Computed values

At the PBE+D3 level, Ga4Al2P3Sb3 in P-4m2 (on the lattice of Ga4Al2P3As3) shows a calculated band gap of 0.4 eV.
At the LDA (VWN) level, Ti<sub>3</sub>Nb<sub>2</sub>Cu<sub>5</sub> in P3m1, trigonal shows a calculated band gap of 0.0 eV.
According to PBE0, InSc<sub>2</sub>N<sub>3</sub> in Immm, orthorhombic (constrained to the YSc<sub>2</sub>N<sub>3</sub> lattice) has a calculated band gap of 2.9 eV.
At the DFT-PBE level, WZ indium arsenide (uniaxial strain ε = +1% along [1-100]) shows a calculated band gap of 0.0 eV. In experiments on InAs (wurtzite, P63mc), the band gap is 0.44 eV (nanostructure, 300 K, polarized photocurrent spectroscopy).